We ran r2SCAN on LaSi₁₀ (space group P6₃/mmc) and found that its lanthanum electric field gradient (V_zz) is 9.63 ×10²¹ V/m², its asymmetry parameter of the electric field gradient at La is 0.00, its absolute value of eQV_zz/h at the lanthanum nucleus is 48.0 MHz and its highest-frequency La NQR line is 10.3 MHz.
When AuInGa4 (space group C2/m) is calculated with r2SCAN, the indium electric field gradient (V_zz) is -5.83 ×10²¹ V/m², the asymmetry parameter of the electric field gradient at In is 0.79, the absolute value of eQV_zz/h at the indium nucleus is 109 MHz and the highest-frequency In NQR line is 17.2 MHz.
We ran r2SCAN on CaFeOS (space group P63mc) and found that its oxygen electric field gradient (V_zz) is 1.89 ×10²¹ V/m², its asymmetry parameter of the electric field gradient at O is 0.13, its absolute value of eQV_zz/h at the oxygen nucleus is 1.17 MHz, its highest-frequency O NQR line is 0.350 MHz, its sulfur electric field gradient (V_zz) is -1.42 ×10²¹ V/m² and its asymmetry parameter of the electric field gradient at S is 0.22.
We ran r2SCAN on NiAu₄Zn₃ (space group P4/mmm) and found that its nickel electric field gradient (V_zz) is 1.49 ×10²¹ V/m², its asymmetry parameter of the electric field gradient at Ni is 0.00, its absolute value of eQV_zz/h at the nickel nucleus is 5.84 MHz and its highest-frequency Ni NQR line is 2.92 MHz.
We ran r2SCAN on HfFeAs (space group P4/nmm) and found that its hafnium electric field gradient (V_zz) is -5.99 ×10²¹ V/m², its asymmetry parameter of the electric field gradient at Hf is 0.00, its absolute value of eQV_zz/h at the hafnium nucleus is 488 MHz, its highest-frequency Hf NQR line is 105 MHz, its iron electric field gradient (V_zz) is 0.74 ×10²¹ V/m² and its asymmetry parameter of the electric field gradient at Fe is 0.00.
When BaLaMnH₆ (space group F4̄3m) is calculated with r2SCAN, the barium electric field gradient (V_zz) is 0.00 ×10²¹ V/m², the lanthanum electric field gradient (V_zz) is 0.00 ×10²¹ V/m², the manganese electric field gradient (V_zz) is 0.00 ×10²¹ V/m², the hydrogen electric field gradient (V_zz) is 0.63 ×10²¹ V/m², the asymmetry parameter of the electric field gradient at H is 0.12 and the absolute value of eQV_zz/h at the hydrogen nucleus is 0.044 MHz.
When SrTaO₂N (space group Ama2) is calculated with r2SCAN, the tantalum electric field gradient (V_zz) is 14.3 ×10²¹ V/m², the asymmetry parameter of the electric field gradient at Ta is 0.38, the absolute value of eQV_zz/h at the tantalum nucleus is 1093 MHz and the highest-frequency Ta NQR line is 231 MHz.
We ran r2SCAN+rVV10 on Na₂SrCeCl₈ (space group P2/m) and found that its sodium electric field gradient (V_zz) is 0.50 ×10²¹ V/m², its asymmetry parameter of the electric field gradient at Na is 0.56, its absolute value of eQV_zz/h at the sodium nucleus is 1.25 MHz, its highest-frequency Na NQR line is 0.654 MHz, its strontium electric field gradient (V_zz) is -9.73 ×10²¹ V/m² and its asymmetry parameter of the electric field gradient at Sr is 0.50.
When Ra₂HfS₄ (space group I4/mmm) is calculated with r2SCAN+rVV10, the radium electric field gradient (V_zz) is -6.51 ×10²¹ V/m², the asymmetry parameter of the electric field gradient at Ra is 0.00, the hafnium electric field gradient (V_zz) is -3.78 ×10²¹ V/m², the asymmetry parameter of the electric field gradient at Hf is 0.00, the absolute value of eQV_zz/h at the hafnium nucleus is 308 MHz and the highest-frequency Hf NQR line is 66.0 MHz.
When Ba₂LaNbO₆ (space group C2/m) is calculated with r2SCAN, the barium electric field gradient (V_zz) is -6.41 ×10²¹ V/m², the asymmetry parameter of the electric field gradient at Ba is 0.72, the absolute value of eQV_zz/h at the barium nucleus is 36.6 MHz, the highest-frequency Ba NQR line is 19.8 MHz, the lanthanum electric field gradient (V_zz) is -5.37 ×10²¹ V/m² and the asymmetry parameter of the electric field gradient at La is 0.65.
When Ta₄Nb₄Pd (space group I4/mmm) is calculated with r2SCAN, the tantalum electric field gradient (V_zz) is -1.73 ×10²¹ V/m², the asymmetry parameter of the electric field gradient at Ta is 0.63, the absolute value of eQV_zz/h at the tantalum nucleus is 133 MHz, the highest-frequency Ta NQR line is 27.3 MHz, the niobium electric field gradient (V_zz) is 5.37 ×10²¹ V/m² and the asymmetry parameter of the electric field gradient at Nb is 0.06.
We ran r2SCAN on AgCuZrSe₃ (space group Cmcm) and found that its silver electric field gradient (V_zz) is -1.84 ×10²¹ V/m², its asymmetry parameter of the electric field gradient at Ag is 0.87, its copper electric field gradient (V_zz) is -0.46 ×10²¹ V/m², its asymmetry parameter of the electric field gradient at Cu is 0.78, its absolute value of eQV_zz/h at the copper nucleus is 2.46 MHz and its highest-frequency Cu NQR line is 1.35 MHz.
We ran r2SCAN on IrAg2Zn5 (space group I4/mmm) and found that its silver electric field gradient (V_zz) is 4.30 ×10²¹ V/m² and its asymmetry parameter of the electric field gradient at Ag is 0.00.
When Ta6MnAl6 (space group R-3m) is calculated with r2SCAN, the manganese electric field gradient (V_zz) is 0.64 ×10²¹ V/m², the asymmetry parameter of the electric field gradient at Mn is 0.25, the absolute value of eQV_zz/h at the manganese nucleus is 5.08 MHz, the highest-frequency Mn NQR line is 1.51 MHz, the aluminum electric field gradient (V_zz) is -1.07 ×10²¹ V/m² and the asymmetry parameter of the electric field gradient at Al is 0.71.
When Cs2BaThSe4 (space group P2/m) is calculated with r2SCAN+rVV10, the barium electric field gradient (V_zz) is 7.59 ×10²¹ V/m², the asymmetry parameter of the electric field gradient at Ba is 0.80, the absolute value of eQV_zz/h at the barium nucleus is 43.3 MHz, the highest-frequency Ba NQR line is 23.8 MHz, the thorium electric field gradient (V_zz) is 19.6 ×10²¹ V/m² and the asymmetry parameter of the electric field gradient at Th is 0.92.
When Sr₃Zn₃Si₂ (space group Cmcm) is calculated with r2SCAN, the silicon electric field gradient (V_zz) is 2.41 ×10²¹ V/m² and the asymmetry parameter of the electric field gradient at Si is 0.02.
When AgGaSe₂ (space group P4̄m2) is calculated with r2SCAN+rVV10, the silver electric field gradient (V_zz) is -6.62 ×10²¹ V/m², the asymmetry parameter of the electric field gradient at Ag is 0.00, the gallium electric field gradient (V_zz) is 1.06 ×10²¹ V/m², the asymmetry parameter of the electric field gradient at Ga is 0.00, the absolute value of eQV_zz/h at the gallium nucleus is 4.37 MHz and the highest-frequency Ga NQR line is 2.18 MHz.
When Ni₃RhGa₄ (space group I4/mmm) is calculated with r2SCAN, the rhodium electric field gradient (V_zz) is 2.02 ×10²¹ V/m², the asymmetry parameter of the electric field gradient at Rh is 0.00, the gallium electric field gradient (V_zz) is 2.86 ×10²¹ V/m², the asymmetry parameter of the electric field gradient at Ga is 0.08, the absolute value of eQV_zz/h at the gallium nucleus is 11.8 MHz and the highest-frequency Ga NQR line is 5.92 MHz.
We ran r2SCAN+rVV10 on RbCaBi (space group P4/nmm) and found that its rubidium electric field gradient (V_zz) is -0.23 ×10²¹ V/m², its asymmetry parameter of the electric field gradient at Rb is 0.00, its absolute value of eQV_zz/h at the rubidium nucleus is 0.757 MHz, its highest-frequency Rb NQR line is 0.379 MHz, its calcium electric field gradient (V_zz) is 1.40 ×10²¹ V/m² and its asymmetry parameter of the electric field gradient at Ca is 0.00.
We ran r2SCAN on Sc₂TaCo₉ (space group R3̄m) and found that its scandium electric field gradient (V_zz) is 0.36 ×10²¹ V/m², its asymmetry parameter of the electric field gradient at Sc is 0.00, its absolute value of eQV_zz/h at the scandium nucleus is 1.93 MHz, its highest-frequency Sc NQR line is 0.413 MHz, its tantalum electric field gradient (V_zz) is 23.2 ×10²¹ V/m² and its asymmetry parameter of the electric field gradient at Ta is 0.00.
We ran r2SCAN on V₃Ru₄Ga (space group Pmmm) and found that its gallium electric field gradient (V_zz) is -3.00 ×10²¹ V/m², its asymmetry parameter of the electric field gradient at Ga is 0.96, its absolute value of eQV_zz/h at the gallium nucleus is 12.4 MHz and its highest-frequency Ga NQR line is 7.08 MHz.
We ran r2SCAN on Li2SO4 (space group Cmcm) and found that its sulfur electric field gradient (V_zz) is -0.51 ×10²¹ V/m², its asymmetry parameter of the electric field gradient at S is 0.35, its absolute value of eQV_zz/h at the sulfur nucleus is 0.857 MHz and its highest-frequency S NQR line is 0.437 MHz. Measurements on Li2SO4 (P21/c) find a field gradient asymmetry of 0.91 (for S, by solid-state NMR) and a quadrupole coupling of 0.877 MHz (for S, give or take 0.05, for ³³S, by solid-state NMR).
When Y₆Pt₁₃Al₄ (space group Im3̄m) is calculated with r2SCAN, the yttrium electric field gradient (V_zz) is 4.71 ×10²¹ V/m², the asymmetry parameter of the electric field gradient at Y is 0.00, the aluminum electric field gradient (V_zz) is 4.66 ×10²¹ V/m², the asymmetry parameter of the electric field gradient at Al is 0.00, the absolute value of eQV_zz/h at the aluminum nucleus is 16.5 MHz and the highest-frequency Al NQR line is 4.96 MHz.
We ran r2SCAN+rVV10 on Ba₂BiMgSe₅ (space group Cmc2₁) and found that its bismuth electric field gradient (V_zz) is -13.3 ×10²¹ V/m², its asymmetry parameter of the electric field gradient at Bi is 0.25, its absolute value of eQV_zz/h at the bismuth nucleus is 135 MHz, its highest-frequency Bi NQR line is 22.4 MHz, its magnesium electric field gradient (V_zz) is 1.84 ×10²¹ V/m² and its asymmetry parameter of the electric field gradient at Mg is 0.01.